{"compound": "KMnO2", "space_group": "P2/c", "method": "DFT-PBEsol", "volume [Å³ per atom]": 13}
{"compound": "ThIn2F6", "space_group": "P-62m", "method": "SevenNet-l3i5 (machine-learned potential)", "volume [Å³ per atom]": 18}
{"compound": "Li3NbO4", "space_group": "I4/mmm", "system": "at 9 GPa", "lab value": "Li3NbO4 (C2/m) at ambient pressure: volume 9.39 Å³/atom (20 K, diffraction)", "method": "DFT-r2SCAN", "volume [Å³ per atom]": 8}
{"compound": "Nb4CN3", "space_group": "Pmm2", "method": "LAK", "volume [Å³ per atom]": 12}
{"compound": "Sr2ZnNBi", "space_group": "P2_1/m", "method": "PET-OMAD-S+D3(BJ) (machine-learned potential)", "volume [Å³ per atom]": 24}
{"compound": "α-scandium", "lab value": "volume 25.00 Å³/atom (diffraction)", "method": "DFT-r2SCAN", "volume [Å³ per atom]": 25}
{"compound": "MgCd2Zn2Se5", "space_group": "I-4m2", "method": "DFT-HSE06", "volume [Å³ per atom]": 26}
{"compound": "manganese aluminum", "space_group": "P4/mmm", "system": "at 10 GPa", "method": "DFT-PBEsol", "volume [Å³ per atom]": 12}